Computed values

Within WC, Fe2GePdPtSi (P4mm) (superlattice, 1/1 stacking) is found to have a density of states within about 0.4 eV of the Fermi level of 0.693 states/eV per atom, a spin polarisation near the Fermi level of -66.81 %, a largest spin moment on one atom of 1.824 μB, a magnetocrystalline anisotropy (positive for an easy axis) of 0.234 meV/atom, a magnetocrystalline anisotropy per volume (positive for an easy axis) of 2.805 MJ/m³ and an orbital moment of the most magnetic element of 0.057 μB.
Within r2SCAN meta-GGA, TiNi2Al2 (R3m) is found to have a density of states within about 0.4 eV of the Fermi level of 0.736 states/eV per atom.
ordered Mg0.25Cd0.25Zn0.5Se (Pmm2) was studied in DFT (PBEsol), where its hole mass (harmonic mean over directions) equals 0.287 m_e.
Within DFT (PBEsol), Hf3SnN (Cmcm) is found to have a formation energy of -1.07 eV per atom.
Within r2SCAN meta-GGA, epsilon carbide (CFe3) (remark: doubtful) is found to have a reflectance at 589 nm of 53.02 %, a refractive index at 589 nm of 3.470, an extinction coefficient at 589 nm of 3.092, a refractive index at 193 nm of 1.560 and an extinction coefficient at 193 nm of 2.148.
GaLaSeTe (Pm) (superlattice, 4/4 stacking) was studied in MACE-MPA-0 (machine-learned potential), where its volume equals 27.7 Å³ per atom.
Within DFT (PBEsol), CNNbSc (P-6m2) (superlattice, 2/2 stacking) is found to have a density of states within about 0.4 eV of the Fermi level of 0.353 states/eV per atom.
GaGeSiY (P4/mmm) (superlattice, 1/1 stacking) was studied in DFT (PBEsol), where its formation energy equals -0.47 eV per atom.
AgRuRh2Co2 (Pmm2) (1 + 1 superlattice) was studied in PET-OMat-S (machine-learned potential), where its shear modulus (Hill average) equals 82.54 GPa, its Young's modulus (Hill average) equals 206.6 GPa, its highest zone-centre vibration of the computed cell equals 222.5 cm⁻¹, its Poisson's ratio (Hill average) equals 0.252, its longitudinal speed of sound in a polycrystal equals 4.819 km/s and its transverse speed of sound in a polycrystal equals 2.777 km/s.
AlGaGd (P6/mmm) (superlattice, 1/1 stacking) was studied in r2SCAN+SOC, where its magnetic moment equals 2.41 μB per atom.
Within MGGAC, ordered Ga0.5Al0.25In0.25Se0.5S0.5 (P3m1) (superlattice, 1/1 stacking) is found to have an electron effective mass of 0.72 electron masses.
Within SevenNet-l3i5+D3(BJ) (machine-learned potential), Cd2K2O4RbTl (P4mm) (superlattice, 2/2 stacking) is found to have a formation energy of -1.00 eV per atom.
Co2AgAl (P4/mmm) was studied in MACE-MPA-0 (machine-learned potential), where its formation energy equals 0.07 eV per atom.
Within PBEsol+DMFT, FMoSeTe (P2/m) (superlattice, 1/1 stacking) is found to have a largest lasting moment of a d shell in the paramagnet of 0.161 μB, a largest instantaneous moment of a d shell of 1.809 μB and a mass enhancement of the quasiparticles of 1.115.
MgCdScN (P2/m) (1 + 1 superlattice) was studied in PET-MAD-S 1.6 (machine-learned potential), where its volume equals 17.9 Å³ per atom.
CNbZr (P3m1) (superlattice, 1/1 stacking) was studied in PET-OMat-S (machine-learned potential), where its bulk modulus equals 157 GPa.
Co4GaGe2Li (P4/mmm) (superlattice, 1/1 stacking) was studied in DFT (PBEsol), where its density of states within about 0.4 eV of the Fermi level equals 0.604 states/eV per atom.
ordered Sr0.5Ca0.5IrO3 (C2/m) (superlattice, 2/2 stacking) was studied in SevenNet-l3i5 (machine-learned potential), where its shear modulus (Hill average) equals 61.63 GPa, its Young's modulus (Hill average) equals 162.4 GPa, its Poisson's ratio (Hill average) equals 0.318, its longitudinal speed of sound in a polycrystal equals 5.275 km/s, its transverse speed of sound in a polycrystal equals 2.726 km/s and its elastic Debye temperature equals 394.9 K.
SSc2Sn (R-3m) was studied in PET-MAD-S 1.6 (machine-learned potential), where its formation energy equals -1.39 eV per atom.
ordered CdSi0.5Ge0.5N2 (I-4) (superlattice, 1/1 stacking) was studied in r2SCAN meta-GGA, where its volume equals 12.5 Å³ per atom.
A sheet of CaTlSCl (two layers, parallel, Tl over Ca) was studied in r2SCAN+rVV10, where its binding energy of the two layers equals 0.185 J/m².
Ni4RhTi (F-43m) was studied in DFT (PBEsol), where its bulk modulus equals 232 GPa.
Within sX-LDA, AgBi2HgSr2 (P3m1) (superlattice, 2/2 stacking) is found to have a theoretical band gap of 0.00 eV.
Within r2SCAN meta-GGA, CoLaPt (Imma) (remark: doubtful: it includes the strain energy of another functional's geometry) is found to have a formation energy of -0.58 eV per atom.
Ca2Pd2Ga (Fdd2) was studied in DFT (PBEsol), where its formation energy equals -0.75 eV per atom.
Within DFT (PBEsol), ordered Li0.5Na0.5Ta0.5Nb0.5Se3 (Amm2) (superlattice, 2/2 stacking) is found to have a formation energy of -0.61 eV per atom.
Within r2SCAN+SOC, CaGeIrPtSi (P21/m) (superlattice, 2/2 stacking) is found to have a density of states within about 0.4 eV of the Fermi level of 0.341 states/eV per atom.
ordered HfZrCSe0.5S0.5 (P-6m2) (superlattice, 1/1 stacking) was studied in PET-OMAD-S (machine-learned potential), where its bulk modulus equals 161 GPa.
Sn2MoWO8 (Imm2) (1 + 1 superlattice) was studied in revTPSS, where its density of states within about 0.4 eV of the Fermi level equals 0.326 states/eV per atom, its spin polarisation near the Fermi level equals 22.86 % and its largest spin moment on one atom equals 2.179 μB.
Within DFT-LDA, In2AsP (P4/mmm) (1 + 1 superlattice) is found to have a density of states within about 0.4 eV of the Fermi level of 0.512 states/eV per atom.
Within DFT-LDA, WBO4 (I-4) is found to have a density of states within about 0.4 eV of the Fermi level of 0.413 states/eV per atom.
Within EAM (force field), Ta3Au (P4/mmm) (remark: doubtful: it relaxed to a cell whose proportions differ from the given one's by over 8%) is found to have a volume of 18.4 Å³ per atom. When Ta3Au (Pm-3n) is measured, the volume is 17.78 Å³/atom (diffraction).